At the RPBE level, a 2D form of tin sulfide (SnS) (remark: without LO-TO splitting) shows a top zone-centre optical mode of 237 1/cm.
At the PBE0@PBE level, tetragonal ordered Al$_{0.5}$Ga$_{0.5}$BP$_2$ (P$\bar{4}$2m, No. 111) shows a computed E$_{gap}$ of 2.06 eV.
According to PBEsol, rhombohedral Ni-Cu-Al compound NiCuAl$_5$ (R3m, No. 160) has a mean density of states in a window of roughly ±0.2 eV centred on E$_F$ of 0.363 states/eV per atom.
At the CHGNet 0.3.0 (machine-learned potential) level, Cr3NiO6 (R3) (remark: not the ground state) shows an atomic volume of 10.1 Å³ per atom.
According to PBE, monoclinic ScInSi$_2$O$_7$ (C2, No. 5) has a hole effective mass (harmonic mean over directions) of 2.351 mₑ.
At the PBE level, a sheet of HfZrSiGeTe8 (+1% uniaxial strain along a shortest lattice vector) shows an in-plane transverse strain of -0.098 %.
According to r2SCAN, monoclinic Li$_3$AgB$_4$C$_4$ (P2/m, No. 10) has a computed direct gap E$_g$,dir of 0.958 eV.
According to Stillinger-Weber (force field), a sheet of WMoSe4 (+2.4% uniaxial strain in its plane, at right angles to a shortest lattice vector) has an energy difference ΔE with respect to the unstrained lattice of 6.281 meV/atom and a uniaxial stress (tension positive) of 2.651 N/m.
According to r2SCAN, trigonal HfSiC$_2$ (P3m1, No. 156) has a computed E$_{gap}$ of 0.00 eV.
At the PBE+D3(BJ) level, trigonal W$_3$TaS$_7$Se (P3m1, No. 156) (keeping the W$_3$VS$_7$Se lattice) shows an average nearest-neighbor distance of 2.424 Å and a Ta-site bond length averaged over the 6 nearest neighbours of 2.438 Å.
At the PBEsol level, rhombohedral Be$_3$CdS$_3$Se (R3m, No. 160) shows a softest optical mode frequency at q = 0 (negative if unstable) of 44.38 1/cm.
At the PBE+SOC level, cubic Sb (Pm$\bar{3}$m, No. 221) shows a mean density of states in a window of roughly ±0.4 eV centred on E$_F$ of 0.587 states/eV per atom.
According to HSE06, Rb4GaVF12 (P-3m1) has a computed E$_{gap}$ of 2.79 eV.
At the r2SCAN level, hexagonal close-packed Ta shows an atomic volume of 18.5 Å³ per atom. As measured, Ta (P-421m) has a volume of 18.41 Å³/atom (diffraction).
According to PBEsol, rhombohedral ordered In$_{0.5}$Al$_{1.5}$O$_3$ (R3, No. 146) (-1% (0001) biaxial strain) has a softest optical mode frequency at q = 0 (negative if unstable) of 179.2 1/cm, a mean clamped-ion dielectric constant of 3.669, a directionally averaged long-wavelength refractive index of 1.916 and a refractive index difference n$_e$ − n$_o$ of -0.019.
According to PET-OMat-S (machine-learned potential), trigonal CdZn$_2$S$_2$Te (P3m1, No. 156) (+1% (11$\bar{2}$0) biaxial strain) has an energy difference ΔE with respect to the unstrained lattice of 1.445 meV/atom and an avg. in-plane stress (+ = tension) of 0.918 GPa.
According to PBEsol, cubic Fe-Co compound Fe$_{15}$Co (Pm$\bar{3}$m, No. 221) (-1% [001] uniaxial strain) has a mean density of states in a window of roughly ±0.4 eV centred on E$_F$ of 0.844 states/eV per atom, a spin polarization near the Fermi level of 26.62 %, a maximum atom-resolved spin moment of 2.322 μ_B, an energy difference ΔE with respect to the unstrained lattice of 0.731 meV/atom and a uniaxial stress (tension positive) of -2.120 GPa.
At the Stillinger-Weber (force field) level, Cd3Zn2S3Se2 (Cm) (+1.5% uniaxial strain along [001]) shows an atomic volume of 24.0 Å³ per atom.
According to PBE, rutile HfO$_2$ has an energy per atom referenced to the P21/c structure of 13.28 meV/atom.
According to PBE+D3(BJ), BiPSeTe2 (R3m) has a C$_{44}$ of 37.00 GPa.
At the PBEsol level, Pb2ZrRuO6 (R3m) shows a ΔH$_f$ of -1.81 eV per atom.
At the PBEsol level, a 2D form of BiSbTe$_3$ (remark: without LO-TO splitting) shows a top zone-centre optical mode of 170 1/cm.
At the PET-OMAD-S (machine-learned potential) level, tetragonal Ca-Sn-Bi compound CaSnBi$_2$ (P4/mmm, No. 123) shows a C$_{44}$ of 19.23 GPa, a Poisson's ratio ν$_H$ in the Hill approximation of 0.364, a longitudinal acoustic velocity (polycrystalline average) of 2.782 km/s, a v$_t$ (polycrystal) of 1.286 km/s and a Debye characteristic temperature from elastic data of 141.2 K.
According to EAM (force field), Ti3Pt2CuAl6 (Imm2) (+1% biaxial strain in the (010) plane) has an energy difference ΔE with respect to the unstrained lattice of 1.043 meV/atom and an avg. in-plane stress (+ = tension) of 1.007 GPa.
According to PET-MAD-S 1.6 (machine-learned potential), orthorhombic ordered Ga$_{0.6}$In$_{0.4}$Sb (Imm2, No. 44) has a ΔH$_f$ of -0.22 eV per atom.
According to PBE, AlB2-type CrB$_2$ (pressurized to 8 GPa) has a net magnetic moment μ of 0.31 μB/atom.
According to PBEsol, trigonal hafnium zirconium titanium oxide (HfZrTiO$_6$) (P3m1, No. 156) has a m$_e$* of 1.85 mₑ.
At the LDA level, Hf2Ti3CN4 (C2/m) (+1% biaxial strain in the (100) plane) shows a length of lattice vector a of 9.678 Å, a length of lattice vector b of 4.365 Å, a unit-cell parameter c of 6.901 Å, a ρ of 9.165 g/cm³, an average nearest-neighbor distance of 2.137 Å and a shortest N–neighbor distance in the first coordination shell of 2.099 Å.
At the r2SCAN level, monoclinic PbGeSi$_4$N$_8$ (Pm, No. 6) shows a computed E$_{gap}$ of 1.91 eV.
At the r2SCAN level, monoclinic bismuth nickel oxide (BiNi$_7$O$_{12}$) (Cm, No. 8) shows a maximum atom-resolved spin moment of 1.100 μ_B.
At the PET-OMat-S+D3(BJ) (machine-learned potential) level, trigonal yttrium scandium aluminum nitride (YScAlN$_3$) (P3m1, No. 156) shows a K$_0$ of 199 GPa.
At the SevenNet-0 (machine-learned potential) level, NaLaSn2O6 (Amm2) shows a softest optical mode frequency at q = 0 (negative if unstable) of -82.57 1/cm.